DFT results

Crystal	Space group	System	Theory	Remark	Result	experiment
InGa6P7	R3m	-	HSE06	without LO-TO splitting	highest Γ-point phonon frequency 397 1/cm	-
calcium oxide (CaO)	P6_3/mmc	-	r2SCAN	-	wavenumber of the lowest-lying optical phonon at the Brillouin zone centre (negative if imaginary) 183.7 1/cm	-
Sc4AgAl3	I4/mmm	-	HSE06	-	formation energy -0.45 eV per atom	-
MgHg2Se3	P63mc	-	r2SCAN	-	formation energy -0.64 eV per atom	-
PdSi2	Fm-3m	-	GAM	-	density of states within about 0.2 eV of the Fermi energy 0.298 states/eV per atom; mean magnitude of the group velocity on the Fermi surface 8.084 10⁵ m/s; elastic stiffness coefficient c11 137.9 GPa; elastic stiffness coefficient c12 164.1 GPa; elastic stiffness coefficient c44 36.48 GPa	-
Na3ClBr2	P-3m1	-	HSE06	-	ρ_calc 2.877 g/cm3; average nearest-neighbour interatomic distance 2.925 angstrom; lattice parameter along the a axis 4.157 angstrom; c 10.19 angstrom; ⟨d⟩ from the Na site to its 6 NNs 2.941 angstrom	-
ZnAlPO	Pca2_1	-	MACE-MPA-0 (machine-learned potential)	-	cell volume per atom 15.7 Å³ per atom	-
YPt6Sb	P4/mmm	-	WC	-	density of states within about 0.2 eV of the Fermi energy 0.436 states/eV per atom	-
In4AlP3Sb2	Imm2	at 2 GPa	r2SCAN	-	cell volume per atom 27.2 Å³ per atom	-
Sn7Ge	I-42m	-	GFN1-xTB (tight binding)	doubtful	cell volume per atom 21.4 Å³ per atom	-
SbGaO3	Pcca	-	PBEsol	-	direction-averaged hole mass m_h (harmonic mean) 0.988 m_0	-
NbP2	C2/m	+3.6% uniaxial strain along [010]	PBEsol	-	wavenumber of the lowest-lying optical phonon at the Brillouin zone centre (negative if imaginary) 157.1 1/cm	-
Ca2HfZrGe2O10	P-1	-	PBEsol	doubtful: two programs disagree under PBEsol	direction-averaged hole mass m_h (harmonic mean) 0.909 m_0	-
Rb2MgI4	I4/mmm	-	PBEsol	-	cell volume per atom 42.5 Å³ per atom	-
Mg2STe	P3m1	uniaxially strained by -1% along [0001]	r2SCAN	without LO-TO splitting	highest Γ-point phonon frequency 371 1/cm	-
Mg3STe2	Imm2	-	LDA	-	cell volume per atom 29.1 Å³ per atom	-
CsBaCl3	P4/mbm	-	PET-OMat-S+D3(BJ) (machine-learned potential)	-	cell volume per atom 40.0 Å³ per atom	-
Sr3ZnO4	I-42m	-	HSE06	-	computed E_gap 3.72 eV	-
Ir2CuZn	P4mm	uniaxially strained by -1.5% along [100]	MACE-MPA-0 (machine-learned potential)	without LO-TO splitting	highest Γ-point phonon frequency 202 1/cm	-
Cs2TiTeO6	Fm-3m	-	r2SCAN	doubtful: two programs disagree under PBEsol	median energy of optical transitions 5.324 eV	-
Ir5LiAl4	P4/mmm	-	PET-MAD-S 1.6 (machine-learned potential)	-	formation energy -0.86 eV per atom	-
Sr2CrNbO6	C2/m	+1% uniaxial strain along [010]	BEEF-vdW	not the ground state	maximum atom-resolved spin moment 2.676 μ_B	-
Cu2YGaSe4	I-42m	-	N12	without LO-TO splitting	highest Γ-point phonon frequency 242 1/cm	-
In3Ga	Pm-3m	-	PBEsol	without LO-TO splitting	highest Γ-point phonon frequency 122 1/cm	-
BeHgZn2S4	R3m	uniaxially strained by -0.75% along [1-100]	PBEsol	doubtful	average ε_∞ 6.832; static refractive index n(0) averaged over directions 2.614	-
Rb3TeF	Pm-3m	(001) plane strained biaxially by +1%	PET-OMAD-S (machine-learned potential)	-	elastic strain energy 0.727 meV atom⁻¹; average in-plane normal stress (+ tensile, − compressive) 0.344 GPa	-
SrPdAuSi2	I-4m2	-	vdW-DF2	-	density of states within about 0.2 eV of the Fermi energy 0.469 states/eV per atom; Hill-averaged shear modulus G_H 26.75 GPa; aggregate Young's modulus Y (VRH) 71.04 GPa; elastic stiffness coefficient c11 105.2 GPa; elastic stiffness coefficient c12 34.43 GPa; elastic stiffness coefficient c13 57.95 GPa	-
rock-salt titanium nitride	-	-	r2SCAN	-	cell volume per atom 9.5 Å³ per atom	volume 9.51 Å³/atom (diffraction)
MgHgO2	R-3m	-	PBEsol	-	ε_s 8.8	-
GaAl5N5P	P3m1	-	PBEsol	doubtful	electrical resistivity at 300 K 329.4 μΩ-cm	-
Zr2Ag3	P4/nmm	(100) plane strained biaxially by -1%	PET-MAD-S 1.6 (machine-learned potential)	-	elastic strain energy 0.290 meV atom⁻¹; average in-plane normal stress (+ tensile, − compressive) -0.308 GPa	-
MgZn7S8	P3m1	-	PBEsol	-	average ε_∞ 5.767; static refractive index n(0) averaged over directions 2.401; optical birefringence (extraordinary minus ordinary) 0.020	-